Simulation summary

At the PET-OMat-S (machine-learned potential) level, In2Sc4AlN7 in #44 shows a volume of 11.6 Å³/atom.
At the revPBE level, Cl substituting for S (site 2 of 2) in Sn3S2Se4 in P3m1 (25% Cl) (remark: doubtful) shows a net spin moment of the cell of 0.278 μB and a largest spin moment on one atom of 0.060 μB.
According to SevenNet-l3i5 (machine-learned potential), a neutral O interstitial defect in cubic rubidium hexaiodoplatinate (36-atom cell, from the pure elements) has a defect formation energy of 1.94 eV.
At the PBEsol level, TaWN2(11-20) surface in #156 (4.5 Å film) (remark: doubtful: the cells may differ in a second way, such as a distortion that only some of them made, so their differences needn't come from the stated change) shows a density of states within about 0.2 eV of the Fermi level of 0.354 states/eV per atom.
According to HSE06, Cr2TiS4 in #12 has a theoretical band gap of 0.00 eV.
According to PBE, ordered Zr0.5Ti0.5WC2(010) surface in #12 (6.2 Å film) has a density of states within about 0.2 eV of the Fermi level of 0.492 states/eV per atom.
According to MACE-MPA-0+D3(BJ) (machine-learned potential), a neutral Al vacancy defect (site 3 of 3) in Al3BAs4 in #160 (32-atom cell, from the pure elements) has a defect formation energy of 2.97 eV.
According to HSE06, ordered YSc0.5Ga0.5N2(11-20) surface in #160 (8.2 Å film) has a theoretical band gap of 1.60 eV.
According to r2SCAN, a neutral O interstitial defect in Sn2GeSeTe2 in #156 (24-atom cell, from the pure elements) has a defect formation energy of -0.83 eV.
At the PBE+D3 level, B1 rubidium bromide(110) surface (4.8 Å film) shows an electron affinity of 1.62 eV.
At the r2SCAN level, a neutral Y vacancy defect in C15 YIr2 in #227 (24-atom cell, Ir-rich) shows a defect formation energy of 0.82 eV.
According to r²SCAN+rVV10, beta-bismuth monoiodide has a theoretical widest gap near the Fermi level of 0.930 eV and a theoretical gap between filled and empty levels of 0.930 eV. Measurements on it find a band gap of 0.09 eV (ARPES).
At the PBE level, TiW2 in #65 shows a volume of 16.1 Å³/atom.
According to PBE0@PBE, the (101) surface of NaInTe2 in I4/mcm (8.1 Å film) has an electron affinity of 3.32 eV.
According to PBE+D3(BJ), WSTe in #187 has a lattice constant a of 3.312 Å and a lattice constant c of 12.97 Å.
At the HSEsol level, In2AlN3 in #156 shows a theoretical widest gap near the Fermi level of 1.363 eV and a theoretical gap between filled and empty levels of 1.363 eV.
According to MACE-MPA-0+D3(BJ) (machine-learned potential), neutral W on the Mo site (next to 3 Se and 3 Te) in ordered W0.5Mo0.5Se1.75Te0.25 in #156 (36-atom cell, from the pure elements) has a defect formation energy of 0.45 eV.
At the PBE level, a Co-on-Fe substitution in KFeTe2 in #15 (under +3% of biaxial strain in the (010) plane, 1 in 8) (remark: doubtful: the moment doesn't fit the electron count, so bands are partly filled on this k-mesh) shows a net spin moment of the cell of 1.739 μB and a largest spin moment on one atom of 2.945 μB.
At the LDA level, SnSi2(100) surface in #119 (8.2 Å film, hydrogen-capped) shows an electron affinity of 3.85 eV.
At the optB88-vdW level, a B-on-Si substitution in TaSiC2 in #156 (25% B) shows a density of states within about 0.4 eV of the Fermi level of 0.390 states/eV per atom.
According to rev-vdW-DF2, a two-dimensional (2D) nanosheet of MnNiSe2 in #160 (4 layers) has a theoretical band gap of 0.00 eV.
At the PBE level, lithium indium telluride in #156 (remark: without LO-TO splitting) shows a top optical phonon of 336 cm-1.
At the PBE level, the (11-20) surface of PdTeSe in P3m1 (5.9 Å film) shows a work function of 4.98 eV.
At the PBEsol+D3(BJ) level, MgBC in #187 shows a density of states within about 0.2 eV of the Fermi level of 0.167 states/eV per atom and a mean Fermi velocity of 11.38 10⁵ m/s.
At the PBE level, a neutral S interstitial in NbSF2 in P4/mmm (32-atom cell, from the pure elements) shows a defect formation energy of -0.41 eV.
At the PBE level, a sheet of 3R-WS2 in R3m (5 layers) shows a theoretical smallest direct gap of 1.699 eV. As measured, bulk WS2 (3R, R3m) has a smallest direct gap of 2.06 eV (77 K, A exciton transition energy, exciton binding not added).
According to LDA, a La-on-Sr substitution in SrAg2AlSb in #107 (1 in 5) has a substitution energy of -0.41 eV.
According to PBE+D3, ordered In0.75Al0.125Ga0.125P in #6 (remark: doubtful: it includes the strain energy of another functional's geometry) has an energy of formation of -0.31 eV/atom.
At the optB88-vdW level, the (100) surface of MnP-type CrP in Pnma (7.9 Å film) (remark: doubtful: it includes the strain energy of another functional's geometry) shows a surface energy of 2.79 J/m2.
According to PBE, a sheet of In4Te2SeS has an ionization energy of 5.64 eV.
At the PBEsol level, β-silicon nitride(0001) surface (5.8 Å film) shows an electron affinity of 3.92 eV. As measured, Si3N4 (amorphous) has an electron affinity of 2.1 eV.
According to revPBE, a neutral Al vacancy (site 2 of 2) in Al2BAs3 in P3m1 (24-atom cell) has a theoretical gap between filled and empty levels of 0.000 eV.